Simulation summary

Within r2SCAN meta-GGA, LiIO3 (P6_3, No. 173) (remark: without LO-TO splitting) is found to have a top zone-centre optical mode of 816 cm^-1. In the lab, it shows a highest zone-centre phonon of 848 cm⁻¹ (single crystal, E1 polar mode, Raman).
ordered CsBaAs0.5Sb0.5 (P4mm, No. 99) (pressure: 0.5 GPa) was studied in DFT (PBEsol) (remark: without LO-TO splitting), where its top zone-centre optical mode equals 122 cm^-1.
Within r2SCAN meta-GGA, Ta2CuRuNi2Ga2 (C222) (on the lattice of V2CuRuNi2Ga2) (remark: without LO-TO splitting) is found to have a top zone-centre optical mode of 304 cm^-1.
Cu3Au-type PtNi3 (+1.5% equibiaxial strain in (001)) was studied in PET-OMat-S (machine-learned potential) (remark: without LO-TO splitting), where its top zone-centre optical mode equals 251 cm^-1.
Within DFT (PBEsol), KNaBa2Br6 (R3) (+1.5% biaxial strain in the (0001) plane, other dimensions held) (remark: without LO-TO splitting) is found to have a top zone-centre optical mode of 128 cm^-1.
Within PET-OMAD-S (machine-learned potential), ordered In0.4Al0.6P0.6Sb0.4 (R3m, No. 160) (remark: without LO-TO splitting) is found to have a top zone-centre optical mode of 428 cm^-1.
Within MACE-MPA-0 (machine-learned potential), C5Si3 (Pm) (remark: without LO-TO splitting) is found to have a top zone-centre optical mode of 843 cm^-1.
Cu3Au-type Pt3Mg was studied in vdW-DF2 (remark: without LO-TO splitting), where its top zone-centre optical mode equals 229 cm^-1.
CaZn2SeO6 (R3) was studied in MACE-MPA-0+D3(BJ) (machine-learned potential) (remark: without LO-TO splitting), where its top zone-centre optical mode equals 656 cm^-1.
Cu2TeBr6 (R-3, No. 148) (+2.4% uniaxial strain parallel to [1-100]) was studied in HSE06+D3 (remark: without LO-TO splitting), where its top zone-centre optical mode equals 193 cm^-1.
Within r2SCAN+D3(BJ), α-Bi2SeO5 (+0.8% uniaxial strain parallel to [001]) (remark: without LO-TO splitting) is found to have a top zone-centre optical mode of 818 cm^-1.
Co2NiAl3 intermetallic (C2/m, No. 12) was studied in DFT-LDA (remark: without LO-TO splitting), where its top zone-centre optical mode equals 418 cm^-1.
Within HSEsol, Nb2CuGe (niobium copper germanide) (P4/mmm, No. 123) (remark: without LO-TO splitting) is found to have a top zone-centre optical mode of 286 cm^-1.
WFe3Si2 (P4/mmm) (+0.75% uniaxial strain along [100]) was studied in DFT (PBEsol) (remark: without LO-TO splitting), where its top zone-centre optical mode equals 452 cm^-1.
CoSn2 (Fm-3m) was studied in HSE06 hybrid DFT (remark: without LO-TO splitting), where its top zone-centre optical mode equals 195 cm^-1.
cinnabar-type HgSe (+3% equibiaxial strain in (11-20)) was studied in HSE06+D3(BJ) (remark: without LO-TO splitting), where its top zone-centre optical mode equals 228 cm^-1. Experimentally, unstrained HgSe (F-43m) has a highest zone-centre phonon of 133 cm⁻¹ (90 K, Raman scattering).
Within r2SCAN meta-GGA, Cu2CdTiS2Se2 (Fmm2, No. 42) (remark: without LO-TO splitting) is found to have a top zone-centre optical mode of 397 cm^-1.
ordered BaSe0.25Te0.75 (Pmmm, No. 47) (pressure: 3 GPa) was studied in DFT (PBEsol) (remark: without LO-TO splitting), where its top zone-centre optical mode equals 132 cm^-1.
AgCu5 intermetallic (P4/mmm, No. 123) was studied in WC (remark: without LO-TO splitting), where its top zone-centre optical mode equals 282 cm^-1.
LiZrRhSn (F-43m) was studied in DFT-LDA (remark: without LO-TO splitting), where its top zone-centre optical mode equals 397 cm^-1.
Within r2SCAN meta-GGA, ScNb2Mn3 (P4/mmm) (remark: without LO-TO splitting) is found to have a top zone-centre optical mode of 234 cm^-1.
ordered GaP0.5Sb0.5 (Pmn2_1, No. 31) was studied in DFT (PBEsol) (remark: without LO-TO splitting), where its top zone-centre optical mode equals 348 cm^-1.
Pb3Sn3S2Se4 (P-3m1, No. 164) was studied in SG4 (remark: without LO-TO splitting), where its top zone-centre optical mode equals 226 cm^-1.
Within GAM, CuHg2GaSe4 (copper mercury gallium selenide) (I-4, No. 82) ([110], [001] shear strain component = +2.25%) (remark: without LO-TO splitting) is found to have a top zone-centre optical mode of 207 cm^-1.
VCoGa2 intermetallic (P4/mmm, No. 123) was studied in DFT (PBEsol) (remark: without LO-TO splitting), where its top zone-centre optical mode equals 284 cm^-1.
Within PET-OMat-S (machine-learned potential), L12 Pt3In (Pm-3m) (remark: without LO-TO splitting) is found to have a top zone-centre optical mode of 175 cm^-1.
Within SevenNet-l3i5 (machine-learned potential), PdPtH6 (palladium platinum hydride) (R-3, No. 148) (+0.8% equibiaxial strain in (10-10)) (remark: without LO-TO splitting) is found to have a top zone-centre optical mode of 1596 cm^-1.
ordered In0.5Ga0.5P0.5Sb0.5 (P2_1/m, No. 11) (same cell size and shape as InAlPSb) was studied in PET-OMat-S (machine-learned potential) (remark: without LO-TO splitting), where its top zone-centre optical mode equals 297 cm^-1.
ZrNi2Si2 (I4/mmm) was studied in PET-OMAD-S (machine-learned potential) (remark: without LO-TO splitting), where its top zone-centre optical mode equals 492 cm^-1.
Within PET-OMat-S (machine-learned potential), MoAlO4 (Cmmm) (remark: doubtful: it relaxed to a cell whose proportions differ from the given one's by over 8%; without LO-TO splitting) is found to have a top zone-centre optical mode of 794 cm^-1.
KZrSbO5 (C2/c, No. 15) (same cell size and shape as KZrPO5) was studied in DFT (PBEsol) (remark: without LO-TO splitting), where its top zone-centre optical mode equals 891 cm^-1.
ordered Mg0.25Hg0.75S0.75Te0.25 (Pmn2_1, No. 31) (same cell size and shape as CdHg3S3Te) was studied in r2SCAN meta-GGA (remark: without LO-TO splitting), where its top zone-centre optical mode equals 323 cm^-1.